DFT results

Compound & Symmetry & Case & Method & Remark & Result & measured \\
\hline
orthorhombic C8 Cl4 Mo2 N1 O2 & Amm2, orthorhombic & - & r2SCAN+rVV10 & the magnetic order is undecided & magnetic moment 0.02 μB per atom & - \\
rhombohedral H1 Tc3(0001) surface & R$\bar{3}$c, rhombohedral & - & DFT (r2SCAN) & - & surface energy 2.34 J/m² & - \\
Lu2IrB2 & P4/mbm & - & DFT (r2SCAN) & - & formation energy -0.71 eV per atom & - \\
tetragonal Au1 Te4 Tl1 Zn2(102) surface & I$\bar{4}$2m, tetragonal & - & DFT (r2SCAN) & - & surface energy 0.24 J/m² & - \\
CaPb2BiAuS5 & Cm & - & HSE06 with spin-orbit coupling & - & band gap with spin-orbit coupling in HSE06 1.05 eV; spin splitting at the valence edge in HSE06 75 meV; spin splitting at the conduction edge in HSE06 186 meV; linear coefficient of the conduction edge's spin splitting in HSE06 1.36 eV Å; share of Rashba's pattern in the conduction edge's spins in HSE06 79 %; share of the conduction edge's spins on one axis in HSE06 79 % & - \\
rhombohedral Ag1 Al2 O4 Pd1 & R$\bar{3}$m, rhombohedral & - & DFT (r2SCAN) & - & formation energy -2.20 eV per atom & - \\
rhombohedral B6 O12 W1 & R$\bar{3}$, rhombohedral & - & hybrid DFT (HSE06) & - & theoretical band gap 4.84 eV & - \\
tetragonal Cr1 Si2 & I4/mmm, tetragonal & - & DFT (r2SCAN) & - & bulk modulus 215 GPa & Cr1 Si2 (P6222): bulk modulus = 172 GPa (single crystal) \\
Li2CaO2 & P-3m1 & - & DD-RSH-CAM & - & theoretical band gap 8.50 eV & - \\
cubic P4 Th3 & I$\bar{4}$3d, cubic & temperature: 600, bands: hse06, carriers: electrons, doping: 19 & perturbation theory (r2SCAN) & - & electronic permittivity, as AMSET was given it 18.7 & - \\
hexagonal Ga3 In2 O9 Sm1 & P6$_{3}$cm, hexagonal & temperature: 300 & DFT (r2SCAN) & - & lattice thermal conductivity along c at 300 K by the Boltzmann equation in r2SCAN 13.36 W/(m K) & - \\
orthorhombic As1 Ge1 Se1 & Pnna, orthorhombic & - & r2SCAN+D4 & - & shear modulus 16 GPa; Young's modulus 40 GPa & - \\